DFT results

skutterudite CoAs3 in Im-3
functional: optB86b-vdW
ΔHf: -0.31 eV/atom

alpha-MoSi2 in I4/mmm
functional: PBE0
ΔHf: -0.57 eV/atom
observed: formation enthalpy = -131.4 kJ/mol (298 K)

BaIn2O4 in P2_1/c, geometry: r2SCAN
functional: G0W0 from r2SCAN, plus r2SCAN's shift by spin-orbit coupling
calculated smallest direct gap: 3.09 eV
observed: band gap = 2.8 eV (monoclinic, powder, diffuse reflectance)

cubic boron monoarsenide in F-43m
functional: DFT (LDA)
V/N: 13.2 Å3/atom
observed: volume = 13.63 Å³/atom (diffraction)

Rb5Li6B11O22 in C2
functional: r2SCANh
ΔHf: -2.52 eV/atom

zinc-blende AlAs in F-43m
functional: optB86b-vdW
bulk modulus K: 70 GPa
observed: bulk modulus = 77 GPa (zincblende)

Ca2AlNbO6 in P2_1/c
functional: HSEsol
remark: of the electrons alone, at long wavelengths
refractive index (RI): 2.00
birefringence: 0.0138

cerussite (PbCO3) in Pnma
functional: PBE+D3
remark: D3 may have made this false
V/N: 14.2 Å3/atom
observed: volume = 13.54 Å³/atom (diffraction)

titanium(III) oxybromide in Pmmn
functional: B3LYP
remark: it relaxed far from the starting structure
Ti spin moment: 0.69 Bohr magnetons

A15 Cr3Ga in Pm-3n
functional: hybrid DFT (HSE06)
ΔHf: -0.08 eV/atom
observed: formation enthalpy = -47.2 kJ/mol (powder, 298 K, direct synthesis calorimetry)

vanadium oxymonochloride in Pmmn
functional: RPBE
remark: it relaxed far from the starting structure
a-axis length: 3.391 angstrom
lattice parameter b: 3.796 angstrom
lattice parameter c: 9.465 angstrom
observed: a = 3.77, b = 3.297, c = 7.907 Å (orthorhombic Pmmn, paramagnetic, 150 K, neutron powder diffraction, on the paper's own axes)

caesium silver bismuth chloride double perovskite in Fm-3m, lattice parameters and atomic positions from r2SCAN+rVV10
functional: HISS
calculated smallest direct gap: 4.30 eV